Computed values

TiCo₄Ga₃ [I4/mmm, No. 139] (at 9 GPa) was studied in DFT (PBEsol), where its density of states within about 0.2 eV of the Fermi energy equals 0.688 states/eV per atom, its spin polarization around the Fermi energy equals 25.62 % and its largest atomic spin magnetic moment equals 0.239 μB.

Within DFT (PBEsol), In₄GaP₅ [I-4, No. 82] is found to have a cell volume per atom of 24 Å3/atom.

CrCo₃ [Pmmm, No. 47] was studied in DFT (PBEsol) (remark: without LO-TO splitting), where its top zone-centre optical mode equals 281 cm-1.

strontium indate (SrIn₂O₄) [C2/m, No. 12] was studied in r2SCAN+D3(BJ), where its mass per unit volume equals 6.599 g cm⁻³, its average nearest-neighbor distance ⟨d_NN⟩ equals 2.122 angstrom, its a-axis lattice constant equals 4.593 angstrom, its lattice constant b equals 4.593 angstrom, its unit-cell edge length c equals 9.381 angstrom and its lattice angle β of the conventional cell equals 104.2 °.

Within r2SCAN+rVV10, La₂PdAs₂ [P6₃/mmc, No. 194] (at 1.5 GPa) is found to have a density of states within about 0.2 eV of the Fermi energy of 0.184 states/eV per atom.

V₃NbNi₂ [P4/mmm, No. 123] was studied in r2SCAN meta-GGA, where its min. optical phonon freq. at Γ (imag. as negative) equals 87.49 cm-1.

Within r2SCAN meta-GGA, CoCu₃ [Pm-3m, No. 221] (spins parallel) is found to have a net spin moment of 0.4 Bohr magnetons per atom.

copper(I) dicyanamide (CuC₂N₃) [Pnma, No. 62] (+2% biaxial strain in the (001) plane) was studied in HSE06 hybrid DFT (remark: doubtful: it relaxed to a cell whose proportions differ from the given one's by over 8%), where its cell volume per atom equals 18 Å3/atom.

Within MACE-MPA-0 (machine-learned potential), Ni₅PtSi₃ [Amm2, No. 38] is found to have a cell volume per atom of 12 Å3/atom.

Pb₂SeS [P-4m2, No. 115] was studied in r2SCAN meta-GGA, where its cell volume per atom equals 38 Å3/atom.

Within PET-MAD-S 1.6 (machine-learned potential), La2AsTe [Cmme] is found to have a G_H of 30.99 GPa, a modulus of elasticity (Hill average) of 78.67 GPa, a ν_H of 0.269, a polycrystalline longitudinal elastic wave velocity v_l of 3.960 km/s, a polycrystalline shear wave velocity of 2.226 km/s and a θ_D^el of 232.6 K.

Within r2SCAN+rVV10, NbCoSe₂ [P-4m2, No. 115] is found to have a net spin moment of 0.2 Bohr magnetons per atom.

Tl₂MoBr₅I [I4mm, No. 107] was studied in HSE06 hybrid DFT, where its largest atomic spin magnetic moment equals 1.747 μB.

Within HSE06 hybrid DFT, lanthanum yttrium oxide (LaYO₃) [R-3, No. 148] (-1.5% biaxial strain in the (11-20) plane) is found to have an average electron effective mass of 0.57 mₑ.

Within DFT-LDA, tetragonal perovskite potassium niobate (+5.4% shear strain between [110] and [001]) is found to have a harmonic average of the effective mass of holes over crystal directions of 1.443 mₑ, an E_strain of 10.30 meV/atom and a shear stress component of 5.012 GPa.

In the lab, BaNiO2 (Cmcm) shows a volume of 15.66 Å³/atom (diffraction). Within rigid-ion Morse (force field), BaNiO₂ [Cmcm, No. 63] (remark: doubtful: it relaxed to a cell whose proportions differ from the given one's by over 8%) is found to have a cell volume per atom of 17 Å3/atom.

B₂NAs [P3m1, No. 156] was studied in rev-vdW-DF2, where its density of states within about 0.4 eV of the Fermi energy equals 0.208 states/eV per atom.

K₃Ag₃SbAs [R3m, No. 160] (at 1.5 GPa) was studied in HSE06 hybrid DFT, where its cell volume per atom equals 29 Å3/atom.

Ti4Mn3Fe [I4/mmm] (+0.8% uniaxial strain along [001]) was studied in DFT (PBEsol), where its cell volume per atom equals 13 Å3/atom.

Within MACE-MPA-0 (machine-learned potential), RuZn4Cd2 [I4/mmm] is found to have an incompressibility of 92 GPa.

Cr2FeCo9N3 [P-3m1] was studied in HSE06 hybrid DFT, where its largest atomic spin magnetic moment equals 3.612 μB.

Within Stillinger-Weber (force field), Cd₇HgSeTe₇ [Pmm2, No. 25] (remark: without LO-TO splitting) is found to have a top zone-centre optical mode of 221 cm-1.

Within GLLB-SC, Ca₂GeS₄ [P2₁/m, No. 11] is found to have a calculated lowest direct bandgap of 4.008 eV.

LuMoO₄ [C2/c, No. 15] was studied in PET-OMat-S (machine-learned potential) (remark: without LO-TO splitting), where its top zone-centre optical mode equals 731 cm-1.

Measurements on unstrained WC (P-6m2) find a volume of 10.38 Å³/atom (diffraction). hexagonal WC [P-6m2] (+3% uniaxial strain along [11-20]) was studied in HSE12s, where its cell volume per atom equals 10 Å3/atom.

Within r2SCAN meta-GGA, C₇H₅BrSe₂ [P2₁, No. 4] (remark: doubtful: it includes the strain energy of another functional's geometry) is found to have a formation enthalpy of 0.1 eV per atom.

TiCr₂NbO₈ [C222, No. 21] (at 6 GPa) was studied in HSE06 hybrid DFT, where its calculated bandgap equals 0.0 eV.

Within OFR2, Ag₂CuNTe₄ [P-42c, No. 112] (remark: doubtful: it includes the strain energy of another functional's geometry) is found to have a relative energy E_rel (reference: I-4 ordering) of 5.962 meV/atom.

Li₂Au₂SeS [C2/m, No. 12] was studied in HSE06 hybrid DFT (remark: doubtful: two programs disagree under PBEsol), where its lattice constant b equals 4.626 angstrom and its unit-cell edge length c equals 11.70 angstrom.

In the lab, unstrained CsUCuSe3 (Cmcm) shows a volume of 29.22 Å³/atom (153 K, diffraction). CsUCuSe₃ [Cmcm, No. 63] (+1.5% biaxial strain in the (100) plane) was studied in DFT (PBEsol), where its cell volume per atom equals 29 Å3/atom.

Within PET-OMat-S (machine-learned potential), As₄SSe₅ [C2/m, No. 12] is found to have a min. optical phonon freq. at Γ (imag. as negative) of -160.8 cm-1.

Within MACE-MPA-0 (machine-learned potential), CsLaCdCl₆ [P312, No. 149] is found to have a G_H of 4.64 GPa, a modulus of elasticity (Hill average) of 11.86 GPa, a C11 of 20.98 GPa, a C12 of 9.68 GPa, a C13 of 4.18 GPa and a C33 of 10.07 GPa.